Simulation summary

With DD-RSH-CAM with spin-orbit coupling, we obtain for Sr2Bi2O2S3 in C2/m a computed bandgap of 1.9 eV.
With r²SCAN, we obtain for the (110) surface of K2Pb2O3 (potassium lead oxide) in I2_13 a surface energy per unit area of 0.5 J m⁻².
Measurements on InS (orthorhombic, Pnnm) find a smallest direct gap of 2.58 eV (single crystal, 10 K, optical absorption) and a density of 5.2 g/cm³ (298 K). Calculations on InS in I4/mmm with HSEsol yield a computed min. direct gap of 1.82 eV, a ρ of 5.67 g/cc and an E_hull (compound itself excluded from the hull) of 42 meV atom⁻¹.
Calculations on the (100) surface of Gd3MgO (gadolinium magnesium oxide) in Pm-3m with the study of adsorption in HSE06+D4 (starting from r2SCAN+rVV10's structures) (remark: on one of two sides that nearly tie) yield a H adsorption energy (HSE06+D4) of -0.87 eV.